DFT results

formula	symmetry	system	method	result	experiment
In2GaSb3	Cc	-	DFT-r2SCAN	lattice constant a 13.56 Å; lattice constant b 7.831 Å; lattice constant c 8.697 Å; density 5.582 g/cm³; mean distance to the nearest neighbour 2.714 Å; β of the conventional cell 121.1 °	-
InBNP	P3m1	-	rev-vdW-DF2	lattice constant a 2.925 Å; lattice constant c 14.89 Å; density 5.134 g/cm³; mean distance to the nearest neighbour 2.085 Å	-
PtCu2Al	C2/m	uniaxial strain ∥ [100]: +2%	DFT-PBE	lattice constant a 9.376 Å; lattice constant b 2.808 Å; lattice constant c 4.348 Å; density 10.63 g/cm³; mean distance to the nearest neighbour 2.586 Å; shortest distance from Al to its first shell of neighbours 2.588 Å	-
WPO5	Pnma	(001) plane strained biaxially by -0.5%	DFT-PBEsol	lattice constant a 11.17 Å; lattice constant b 5.297 Å; lattice constant c 6.683 Å; density 4.952 g/cm³; mean distance to the nearest neighbour 1.623 Å; shortest distance from W to its first shell of neighbours 1.857 Å	WPO5 (Pnma): a = 11.188, b = 5.228, c = 6.558 Å (single crystal, single-crystal X-ray diffraction at room temperature, on the paper's own axes)
Ba6SrV10	R-3m	-	DFT-PBE	lattice constant a 6.228 Å; lattice constant c 46.24 Å	-
GaAl2N3	P-3m1	-1.2% biaxial strain in the (0001) plane	DFT-PBE	lattice constant a 2.893 Å; lattice constant c 14.40 Å; density 5.270 g/cm³; mean distance to the nearest neighbour 2.050 Å; shortest distance from N to its first shell of neighbours 2.031 Å; longest distance from N to its first shell of neighbours 2.098 Å	-
WMo3Te8	P-6m2	-	rVV10	lattice constant a 3.598 Å; lattice constant c 28.47 Å; density 7.765 g/cm³; mean distance to the nearest neighbour 2.766 Å	-
AgAlOSe	Pmm2	at 1.5 GPa	PBE+D3(BJ)	lattice constant a 2.902 Å; lattice constant b 4.754 Å; lattice constant c 6.120 Å; density 4.520 g/cm³; mean distance to the nearest neighbour 2.175 Å; shortest distance from Ag to its first shell of neighbours 2.623 Å	-